Calculated properties

| Formula | Symmetry | System | lab value | Method | Remark | Result |
|---|---|---|---|---|---|---|
| PbZn₇O₈ | P3m1, #156 | - | - | HSE06 | - | computed smallest direct gap 3.224 eV |
| CsZn4As3 | P4/mmm | - | - | PBEsol | - | computed band gap 0.00 eV |
| C₆H₄F₄Br₂N₂ | P1̄, #2 | - | - | rVV10 | doubtful | hole mass (harmonic mean over directions) 1.654 m_e |
| aluminum (Al) | Pm3̄n, #223 | - | Al (Fm-3m): volume = 16.60 Å³/atom (diffraction) | PBEsol | - | volume 16.6 Å³ per atom |
| CdBeSSe | R3m, #160 | - | - | PBEsol | - | formation energy -0.65 eV per atom |
| Al₅Ga₃N₆Sb₂ | Cm, #8 | - | - | r2SCAN | - | density of states within about 0.4 eV of the Fermi level 0.144 states/eV per atom |
| InAlBi₂ | Pmn2₁, #31 | - | - | RPA@r²SCAN | doubtful: it includes the strain energy of another functional's geometry | energy relative to the I-42d order -2.259 meV/atom |
| RuRhCo₂Al₄ | I4/mmm, #139 | - | - | SevenNet-l3i5 (machine-learned potential) | - | lowest optical phonon at the zone centre (negative if imaginary) 132.7 cm⁻¹ |
| Ba2SiTeSe3 | P21/m | - | - | SevenNet-l3i5+D3(BJ) (machine-learned potential) | - | formation energy -1.41 eV per atom |
| MgCdZn₄S₂Se₄ | P1, #1 | - | - | MACE-MPA-0 (machine-learned potential) | - | volume 24.0 Å³ per atom |
| MoWCoNi₂Si₄ | C2, #5 | at 4 GPa | - | r²SCAN+SOC | - | density of states within about 0.4 eV of the Fermi level 0.448 states/eV per atom |
| Hf₃ZnO | Cmcm, #63 | - | - | PET-OMat-S (machine-learned potential) | - | shear modulus (Hill average) 74.14 GPa; Young's modulus (Hill average) 188.8 GPa; Poisson's ratio (Hill average) 0.273; longitudinal speed of sound in a polycrystal 4.349 km/s; transverse speed of sound in a polycrystal 2.430 km/s; elastic Debye temperature 317.6 K |
| N-niobia | C2/m, #12 | -2% biaxial strain in the (001) plane | Nb2O5 (α): electron mass = 4 m_e (oxygen-deficient, n-type, Seebeck effect) | PBEsol | - | electron effective mass 0.70 electron masses |
| indium monosulfide (InS) | Pnnm, #58 | +1.5% uniaxial strain along [001], other dimensions held | - | PBEsol | doubtful: it relaxed to a cell whose proportions differ from the given one's by over 8% | hole mass (harmonic mean over directions) 0.327 m_e; energy relative to the unstrained cell 0.833 meV/atom; uniaxial stress, positive in tension 1.171 GPa |
| CsPdAu₃C₆N₆ | P312, #149 | - | - | LDA | doubtful: the average over energy may be far from the value at the Fermi level itself, and can even change the other way | density of states within about 0.4 eV of the Fermi level 0.330 states/eV per atom |
| Sn₆Ge₂TeSe₇ | I4/mmm, #139 | - | - | PET-OMAD-S (machine-learned potential) | - | volume 25.7 Å³ per atom |
| Ir₃Sn₇ | Im3̄m, #229 | - | volume = 20.45 Å³/atom (diffraction) | r2SCAN | - | volume 21.0 Å³ per atom |
| In₅AlP₆ | Pm, #6 | - | - | PBE0-1/3 | - | computed smallest direct gap 2.885 eV |
| NbPt₃S₄Se₄ | P6̄m2, #187 | - | - | LAK | - | density of states within about 0.4 eV of the Fermi level 0.569 states/eV per atom |
| W₃ReO₁₂ | I4mm, #107 | - | - | SevenNet-l3i5 (machine-learned potential) | doubtful | bulk modulus 230 GPa |
| PbGe₃SSe₃ | Cm, #8 | -0.75% uniaxial strain along [010] | - | PBEsol | - | energy relative to the unstrained cell 0.304 meV/atom; uniaxial stress, positive in tension -0.556 GPa |
| SiSn | F-43m | - | - | LDA | - | energy relative to the P3m1 structure 1.94 meV/atom |
| silver orthoarsenate (Ag₃AsO₄) | R3c, #161 | -0.5% uniaxial strain along [11-20] | unstrained Ag3AsO4 (P-43n): band gap = 1.6 eV (powder) | GW (G₀W₀@HSE06) | - | computed smallest direct gap 1.934 eV |
| Na₂AgTlF₆ | R3, #146 | -3% biaxial strain in the (11-20) plane, other dimensions held | - | r2SCAN | - | electron effective mass 0.61 electron masses |